Computed values

tetragonal AgLi3H8N4 (No. 82) by AM05 (remark: doubtful) -> hole mass (harmonic mean over directions) 2.507 m_e
tetragonal TiSiO4 (No. 82) by DFT-PBEsol -> density 1.880 g/cm³, mean distance to the nearest neighbour 1.655 Å, lattice constant a 5.591 Å, lattice constant c 7.908 Å, mean distance from the Ti site to its 4 nearest neighbours 1.797 Å
monoclinic InAl5P6 (No. 8) by LAK (remark: doubtful) -> electron effective mass 0.36 m_e
Ca2AuN (Fm-3m), at 2.5 GPa by MACE-MPA-0 (machine-learned potential) -> volume 19.3 Å³/atom [experiment: Ca2AuN (Cmcm) at ambient pressure: volume = 19.89 Å³/atom (diffraction)]
trigonal Ba2SrTi3O9 (No. 164) by DFT-PBE -> volume 12.8 Å³/atom
LaZnSn (Ima2), -0.8% uniaxial strain along [010] by revPBE -> density of states within about 0.2 eV of the Fermi level 0.580 states/eV per atom
2H-GaS, +1.5% biaxial strain in the (0001) plane by PET-MAD-S 1.6+D3(BJ) (machine-learned potential) (remark: without LO-TO splitting) -> highest zone-center phonon 357 cm-1 [experiment: unstrained GaS (layered hexagonal, P63/mmc): highest zone-centre phonon = 359 cm⁻¹ (Raman spectroscopy)]
tetragonal Hf4Ni3As8 (No. 115) by DFT-PBE -> lattice constant a 3.820 Å, lattice constant c 17.43 Å
tetragonal YScSn (No. 139) by DFT-PBE -> lowest optical phonon at the zone centre (negative if imaginary) 74.79 cm⁻¹
monoclinic RuNiGe2 (No. 4) by DFT-PBE -> volume 13.8 Å³/atom
hexagonal Pt2Si (No. 194), at 20 GPa by DFT-PBEsol -> volume 13.4 Å³/atom [experiment: Pt2Si (I4/mmm) at ambient pressure: volume = 15.49 Å³/atom (diffraction)]
TaCu (P4/mmm) by DFT-PBE -> density of states within about 0.2 eV of the Fermi level 0.866 states/eV per atom, mean Fermi velocity 5.015 10⁵ m/s